First-principles data

Task: estimate the r2SCAN+D3(BJ) result for F₆O₂PSb (space group P1̄, #2).
Answer: lattice parameter a 5.463 Å, b-axis lattice constant 7.216 Å, cell parameter along the c axis 7.281 Å, density 3.563 g/cm^3 and mean NN distance 1.687 Å

Q: What does r²SCAN give for AlKO₄Si (space group I4̄, #82)?
A: The lattice parameter a is 5.323 Å, the cell parameter along the c axis is 7.594 Å, the density is 2.442 g/cm^3 and the mean NN distance is 1.803 Å.
Experiment gives AlKO4Si (kalsilite, P63) a density of 2.6 g/cm³.

Task: estimate the r2SCAN+rVV10 result for Cl₄MoOTl (space group C2, #5) (biaxially strained by +1.5% in the (100) plane).
Answer: lattice parameter a 11.69 Å, b-axis lattice constant 4.103 Å, cell parameter along the c axis 7.442 Å, density 4.555 g/cm^3, mean NN distance 2.288 Å and minimum distance from O to its nearest neighbors 1.684 Å

Task: estimate the r²SCAN result for SrMgInAl₂ intermetallic (space group Imm2, #44).
Answer: lattice parameter a 4.499 Å, b-axis lattice constant 4.569 Å, cell parameter along the c axis 12.09 Å, density 3.751 g/cm^3 and mean NN distance 2.887 Å

Q: What does r²SCAN give for Ca3Mg3Zn2 (space group P-62m)?
A: The lattice parameter a is 7.734 Å, the cell parameter along the c axis is 4.163 Å, the density is 2.494 g/cm^3 and the mean NN distance is 3.056 Å.

Q: What does r²SCAN give for VMnGa intermetallic (space group I4mm, #107)?
A: The lattice parameter a is 2.967 Å, the cell parameter along the c axis is 8.520 Å, the density is 7.778 g/cm^3, the mean NN distance is 2.458 Å, the minimum distance from Ga to its nearest neighbors is 2.581 Å and the longest Ga bond length in the first coordination shell is 2.967 Å.

Task: estimate the r²SCAN result for As₃Ga₂In₂P (space group P3m1, #156) (uniaxial [0001] strain of +2.4%).
Answer: lattice parameter a 4.093 Å, cell parameter along the c axis 13.95 Å, density 5.127 g/cm^3, mean NN distance 2.512 Å, minimum distance from Ga to its nearest neighbors 2.478 Å and longest Ga bond length in the first coordination shell 2.504 Å

Task: estimate the r2SCAN+D3(BJ) result for ordered Sn₀.₅Ge₀.₅Se₂ (space group C2/m, #12).
Answer: lattice parameter a 13.88 Å, b-axis lattice constant 3.717 Å, cell parameter along the c axis 6.442 Å, density 5.704 g/cm^3, mean NN distance 2.595 Å and ∠(a, c) of the conventional cell 117.3 deg

Q: What does r²SCAN give for Sc₃IrPt₂ intermetallic (space group C2/m, #12)?
A: The lattice parameter a is 7.983 Å, the b-axis lattice constant is 4.614 Å, the cell parameter along the c axis is 5.651 Å, the density is 11.44 g/cm^3, the mean NN distance is 2.801 Å and the mean Ir–neighbor distance (8 nearest neighbors) is 2.820 Å.

Task: estimate the r²SCAN result for WMoSn intermetallic (space group I4/mmm, #139) (biaxially strained by -1% in the (001) plane).
Answer: lattice parameter a 3.164 Å, cell parameter along the c axis 22.11 Å, density 11.95 g/cm^3, mean NN distance 2.729 Å, minimum distance from W to its nearest neighbors 2.666 Å and longest W bond length in the first coordination shell 3.275 Å

Q: What does r²SCAN give for hafnium rhodium nickel boride (Hf₃Rh₃Ni₂B) (space group P6̄2m, #189)?
A: The lattice parameter a is 6.912 Å, the cell parameter along the c axis is 3.072 Å, the density is 12.71 g/cm^3, the mean NN distance is 2.437 Å and the mean Hf–neighbor distance (13 nearest neighbors) is 2.824 Å.

Q: What does r²SCAN give for ZnSnP2 (space group P-4m2) (+1% biaxial strain in the (001) plane)?
A: The lattice parameter a is 4.042 Å, the cell parameter along the c axis is 5.576 Å, the density is 4.484 g/cm^3, the mean NN distance is 2.420 Å, the minimum distance from P to its nearest neighbors is 2.383 Å and the longest P bond length in the first coordination shell is 2.532 Å.
As measured, unstrained ZnSnP2 (chalcopyrite, I-42d) has a density of 4.527 g/cm³ (X-ray).

Task: estimate the r²SCAN result for MnGa intermetallic (space group P2₁3, #198) (at a pressure of 10 GPa).
Answer: lattice parameter a 4.739 Å, density 7.780 g/cm^3, mean NN distance 2.514 Å, minimum distance from Mn to its nearest neighbors 2.514 Å, longest Mn bond length in the first coordination shell 2.922 Å and relative volume variation -8.171 %

Task: estimate the r²SCAN result for yttrium scandium indium nitride (YScInN₃) (space group Imm2, #44) (biaxially strained by -1% in the (001) plane).
Answer: lattice parameter a 3.294 Å, b-axis lattice constant 4.680 Å, cell parameter along the c axis 9.950 Å, density 6.294 g/cm^3, mean NN distance 2.293 Å and minimum distance from Y to its nearest neighbors 2.343 Å

Q: What does r²SCAN give for LaZnAl intermetallic (space group P4/nmm, #129)?
A: The lattice parameter a is 4.361 Å, the cell parameter along the c axis is 7.406 Å, the density is 5.454 g/cm^3 and the mean NN distance is 2.850 Å.

Task: estimate the r²SCAN result for 2H-CuO₂Y.
Answer: lattice parameter a 3.533 Å, cell parameter along the c axis 11.33 Å, density 5.002 g/cm^3, mean NN distance 1.927 Å, minimum distance from Y to its nearest neighbors 2.283 Å and longest Y bond length in the first coordination shell 2.283 Å
Measurements on it find a = 3.522, c = 11.42 Å (powder).

Q: What does r²SCAN give for Mn2Fe2PdNi (space group P2/m) (remark: doubtful: two programs disagree under PBEsol)?
A: The lattice parameter a is 4.642 Å and the mean NN distance is 2.557 Å.

Task: estimate the r²SCAN result for cubic S₂Ti (space group Fd3̄m, #227).
Answer: lattice parameter a 9.813 Å, density 3.149 g/cm^3, mean NN distance 2.427 Å, minimum distance from Ti to its nearest neighbors 2.427 Å and longest Ti bond length in the first coordination shell 2.427 Å
Measurements on S2Ti (P-3m1) find a density of 3.28 g/cm³.

Task: estimate the r²SCAN result for lutetium indium fluoride (LuInF₄) (space group C2/c, #15).
Answer: lattice parameter a 13.57 Å, b-axis lattice constant 5.442 Å, cell parameter along the c axis 6.016 Å, density 5.700 g/cm^3, mean NN distance 2.176 Å and ∠(a, c) of the conventional cell 106.5 deg

Task: estimate the r²SCAN result for D022 NbNi₃ (uniaxial [110] strain of -0.5%).
Answer: lattice parameter a 3.599 Å, cell parameter along the c axis 7.431 Å, density 9.282 g/cm^3, mean NN distance 2.537 Å, minimum distance from Ni to its nearest neighbors 2.537 Å and longest Ni bond length in the first coordination shell 2.586 Å
Experimentally, unstrained NbNi3 (I4/mmm) has a = 3.62, c = 7.41 Å (diffraction).

Task: estimate the r²SCAN result for barium chromium fluoride (BaCrF₆) (space group R3̄m, #166) (biaxially strained by -0.5% in the (0001) plane).
Answer: lattice parameter a 7.317 Å, cell parameter along the c axis 7.121 Å, density 4.576 g/cm^3, mean NN distance 1.942 Å, minimum distance from Cr to its nearest neighbors 1.825 Å and longest Cr bond length in the first coordination shell 1.825 Å
Experiment gives unstrained BaCrF6 (R-3m) a = 7.328, c = 7.137 Å (diffraction).

Q: What does r²SCAN give for ordered AlP₀.₈As₀.₂ (space group I4̄, #82) (at a pressure of 2 GPa)?
A: The lattice parameter a is 8.652 Å, the cell parameter along the c axis is 5.472 Å, the density is 2.706 g/cm^3, the mean NN distance is 2.361 Å, the minimum distance from As to its nearest neighbors is 2.426 Å and the longest As bond length in the first coordination shell is 2.426 Å.

Q: What does GGA-PBEsol give for AsIn₃NSb (space group Cm, #8)?
A: The lattice parameter a is 7.055 Å, the b-axis lattice constant is 4.097 Å, the cell parameter along the c axis is 10.54 Å, the density is 6.055 g/cm^3, the mean NN distance is 2.434 Å and the mean As–neighbor distance (4 nearest neighbors) is 2.582 Å.

Q: What does r2SCAN+rVV10 give for WO2F2 (space group Pmc21)?
A: The lattice parameter a is 6.452 Å, the b-axis lattice constant is 3.878 Å, the cell parameter along the c axis is 7.668 Å, the density is 4.394 g/cm^3 and the mean NN distance is 1.792 Å.

Task: estimate the r²SCAN result for Ru3As7P5 (space group P1) (+1% uniaxial strain along [010]).
Answer: lattice parameter a 4.906 Å, b-axis lattice constant 7.562 Å, cell parameter along the c axis 7.845 Å, density 6.145 g/cm^3, mean NN distance 2.312 Å and minimum distance from P to its nearest neighbors 2.284 Å

Q: What does HSE give for ordered MgS₀.₈Te₀.₂ (space group I4̄m2, #119) (biaxially strained by +0.75% in the (001) plane)?
A: The lattice parameter a is 4.167 Å, the cell parameter along the c axis is 28.45 Å, the density is 2.537 g/cm^3, the mean NN distance is 2.500 Å, the minimum distance from Te to its nearest neighbors is 2.735 Å and the longest Te bond length in the first coordination shell is 2.735 Å.

Task: estimate the r²SCAN result for ordered TaW₀.₅Mo₀.₅ (space group F4̄3m, #216).
Answer: lattice parameter a 6.449 Å, density 15.89 g/cm^3 and mean NN distance 2.792 Å

Q: What does r²SCAN give for BaSr3SbBr5 (space group Imm2) (-2.4% biaxial strain in the (010) plane)?
A: The lattice parameter a is 4.668 Å, the b-axis lattice constant is 8.821 Å, the cell parameter along the c axis is 17.74 Å, the density is 4.188 g/cm^3, the mean NN distance is 3.114 Å and the minimum distance from Sb to its nearest neighbors is 3.214 Å.

Q: What does r²SCAN give for Cd₄Hg₃S₆Se (space group R3m, #160) (at a pressure of 2 GPa)?
A: The lattice parameter a is 4.153 Å, the cell parameter along the c axis is 71.17 Å, the density is 6.198 g/cm^3, the mean NN distance is 2.533 Å, the minimum distance from Cd to its nearest neighbors is 2.521 Å and the longest Cd bond length in the first coordination shell is 2.530 Å.

Q: What does r²SCAN give for NbW2Mo3 (space group Amm2)?
A: The lattice parameter a is 3.178 Å, the b-axis lattice constant is 4.507 Å, the cell parameter along the c axis is 13.46 Å, the density is 12.89 g/cm^3 and the mean NN distance is 2.729 Å.

Task: estimate the r²SCAN result for tantalum nitride (TaN) (space group P6₃/mmc, #194).
Answer: lattice parameter a 2.948 Å, cell parameter along the c axis 5.631 Å, density 15.28 g/cm^3, mean NN distance 2.209 Å and mean Ta–neighbor distance (6 nearest neighbors) 2.209 Å
Measurements on it find a = 3.048, c = 4.918 Å (diffraction). Measurements on TaN (phase not stated) find a density of 13800 kg/m³.

Task: estimate the r²SCAN result for Ta₃Ir₅ intermetallic (space group Amm2, #38) (at a pressure of 6 GPa).
Answer: lattice parameter a 4.509 Å, b-axis lattice constant 5.574 Å, cell parameter along the c axis 9.608 Å, density 20.68 g/cm^3, mean NN distance 2.704 Å and minimum distance from Ir to its nearest neighbors 2.693 Å